Calculations on LiMo3S6 (space group P-3m1) (at 4.5 GPa) with r2SCAN yield a density of states within about 0.2 eV of the Fermi energy of 0.501 states/eV per atom.
Calculations on MnNi (space group P-6m2, hexagonal) with AM05 (remark: not the ground state; doubtful) yield a density of states within about 0.2 eV of the Fermi energy of 1.509 states/eV per atom and a mean Fermi velocity ⟨v_F⟩ of 2.662 10⁵ m/s.
Calculations on ZrAl (space group P4/mmm, tetragonal) (under uniaxial strain of -1.6% in the [001] direction) with LDA yield a density of states within about 0.2 eV of the Fermi energy of 0.749 states/eV per atom, a mean Fermi velocity ⟨v_F⟩ of 4.897 10⁵ m/s, an energy relative to the unstrained structure of 1.883 meV/atom and a uniaxial stress σ (positive in tension) of -2.084 GPa.
Calculations on TaWCo6 (space group P4/mmm, tetragonal) (under uniaxial strain of -3.6% in the [110] direction) with LAK (remark: doubtful) yield a density of states within about 0.2 eV of the Fermi energy of 0.345 states/eV per atom, a spin polarization around the Fermi energy of -61.42 % and a max. atomic spin moment m_s of 1.054 Bohr magnetons.
Calculations on HfTiSi2 (space group Pmc2_1, orthorhombic) ((001) plane strained biaxially by -1.5%) with PBE yield a density of states within about 0.2 eV of the Fermi energy of 0.287 states/eV per atom, an energy relative to the unstrained structure of 6.524 meV/atom and a mean in-plane stress σ_∥ (positive = tensile) of -4.223 GPa.
Calculations on TiMoN2 (space group P-6m2, hexagonal) (uniaxial strain ∥ [1-100]: +2.4%, transverse dimensions constant) with PBE yield a density of states within about 0.2 eV of the Fermi energy of 0.638 states/eV per atom, a mean Fermi velocity ⟨v_F⟩ of 2.547 10⁵ m/s, an energy relative to the unstrained structure of 8.316 meV/atom and a uniaxial stress σ (positive in tension) of 11.77 GPa.
Calculations on CaF2-type PtGa2 with PBE yield a density of states within about 0.2 eV of the Fermi energy of 0.425 states/eV per atom, a mean Fermi velocity ⟨v_F⟩ of 9.738 10⁵ m/s, a G_VRH of 21.67 GPa, an aggregate Young's modulus Y (VRH) of 61.00 GPa, a C11 of 130.2 GPa and a C12 of 99.42 GPa.
Calculations on fluorite-type CoSi2 (under an applied pressure of 3 GPa) with PW91 yield a density of states within about 0.2 eV of the Fermi energy of 0.344 states/eV per atom and a mean Fermi velocity ⟨v_F⟩ of 7.487 10⁵ m/s.
Calculations on FeNi (space group R-3m, rhombohedral) with PBEsol yield a density of states within about 0.2 eV of the Fermi energy of 0.890 states/eV per atom, a mean Fermi velocity ⟨v_F⟩ of 3.521 10⁵ m/s, a spin polarization around the Fermi energy of -49.11 % and a max. atomic spin moment m_s of 2.431 Bohr magnetons. In experiments on FeNi (alloy, Fm-3m), the ordered moment is 2.6 μB (for Fe, neutron diffuse scattering).
With PBEsol, we obtain for Ag2CuSn (space group Pm, monoclinic) (+2.4% biaxial strain parallel to (001), zero out-of-plane strain) a density of states within about 0.2 eV of the Fermi energy of 0.288 states/eV per atom and a mean in-plane stress σ_∥ (positive = tensile) of 4.677 GPa.
Calculations on cubic Laves phase ZrNi2 with r2SCAN yield a density of states within about 0.2 eV of the Fermi energy of 0.924 states/eV per atom.
Calculations on PbSiGe2 (space group P3m1, trigonal) ((11-20) plane strained biaxially by -1%) with PBEsol yield a density of states within about 0.2 eV of the Fermi energy of 0.196 states/eV per atom, an energy relative to the unstrained structure of 1.655 meV/atom and a mean in-plane stress σ_∥ (positive = tensile) of -0.921 GPa.
Calculations on Sn2SiGe3 (space group P3m1, trigonal) with PBE (remark: doubtful) yield a density of states within about 0.2 eV of the Fermi energy of 0.043 states/eV per atom.
With PBEsol, we obtain for Ti2W2Cu (space group Cm, monoclinic) (under uniaxial strain of -1% in the [010] direction) a density of states within about 0.2 eV of the Fermi energy of 1.034 states/eV per atom, an energy relative to the unstrained structure of 0.673 meV/atom and a uniaxial stress σ (positive in tension) of -1.288 GPa.
With optB88-vdW, we obtain for WS3 (space group Imma) a density of states within about 0.2 eV of the Fermi energy of 0.549 states/eV per atom.
Calculations on Au3CuSn4 (space group P2/m, monoclinic) with rSCAN yield a density of states within about 0.2 eV of the Fermi energy of 0.322 states/eV per atom.
With r2SCAN, we obtain for Nb2S3Se (space group P3m1) a density of states within about 0.2 eV of the Fermi energy of 0.839 states/eV per atom.
Calculations on RuIrSi4 (space group R-3m, rhombohedral) (in the unit cell of RuCoSi4) with WC yield a density of states within about 0.2 eV of the Fermi energy of 0.366 states/eV per atom.
Calculations on CdSnO2 (space group P4/nmm, tetragonal) (under an applied pressure of 1.5 GPa) with SCAN yield a density of states within about 0.2 eV of the Fermi energy of 0.170 states/eV per atom.
Calculations on CsMn2P2 (space group I4/mmm, tetragonal) ((001) plane strained biaxially by -1.6%) with PBEsol yield a density of states within about 0.2 eV of the Fermi energy of 0.670 states/eV per atom, a spin polarization around the Fermi energy of -59.10 %, a max. atomic spin moment m_s of 1.726 Bohr magnetons, an energy relative to the unstrained structure of 4.546 meV/atom and a mean in-plane stress σ_∥ (positive = tensile) of -2.018 GPa. When unstrained CsMn2P2 (I4/mmm) is measured, the ordered moment is 2.94 μB (for Mn, 3.5 K, neutron powder diffraction).
Calculations on GeSSe (space group P2_1/m, monoclinic) with PBE+D3(BJ) (remark: doubtful) yield a density of states within about 0.2 eV of the Fermi energy of 0.118 states/eV per atom.
Calculations on InGaPI (space group P4mm, tetragonal) with LDA yield a density of states within about 0.2 eV of the Fermi energy of 0.398 states/eV per atom and a mean Fermi velocity ⟨v_F⟩ of 7.145 10⁵ m/s.
With AM05, we obtain for NiCu4 (space group R-3m) (+2.4% uniaxial strain along [0001], other dimensions held) a density of states within about 0.2 eV of the Fermi energy of 0.477 states/eV per atom.
With WC, we obtain for WTiO4 (space group Cmmm) (at 8 GPa) a density of states within about 0.2 eV of the Fermi energy of 0.560 states/eV per atom.